Mo2Nb (Fmmm) was studied in LAK, where its calculated energy gap equals 0.0 eV.

Within DFT-PBEsol, LaCo3B (Pm-3m) is found to have a calculated energy gap of 0.0 eV.

In experiments on HfS2 (P-3m1), the band gap is 2.0 eV (1T layered). Within rev-vdW-DF2, 1T-hafnium disulfide (P-3m1) is found to have a calculated energy gap of 0.9 eV.

Within HSE06@PBE, InGa5S6 (Cm) (on the lattice of InGa5Se6) is found to have a calculated energy gap of 1.6 eV.

Experimentally, NbPb2ScO6 (alloy, Pm-3m) has a band gap of 3.2 eV (optical absorption edge). Within hybrid DFT (HSE06), NbPb2ScO6 (Amm2) is found to have a calculated energy gap of 3.9 eV.

Within HSE06@PBE, B3Al2As5 (C2) is found to have a calculated energy gap of 1.6 eV.

Sc4ZnCdO8 (F-43m) (20 GPa) was studied in DFT (r2SCAN), where its calculated energy gap equals 4.0 eV.

PtZrS4 (P2/m) was studied in hybrid DFT (HSE06), where its calculated energy gap equals 1.3 eV.

Within optB88-vdW, Nb3AsP2 (C2) (biaxial ε∥ = -0.8%, (001) plane) is found to have a calculated energy gap of 0.0 eV.

Within HSE06@PBE, HfAl2PbO6 (R32) is found to have a calculated energy gap of 3.7 eV.

Cr2BiInO6 (R3) was studied in hybrid DFT (HSE06), where its calculated energy gap equals 2.9 eV.

Within DFT-PBE, TiWSSe3 (P3m1) is found to have a calculated energy gap of 0.0 eV.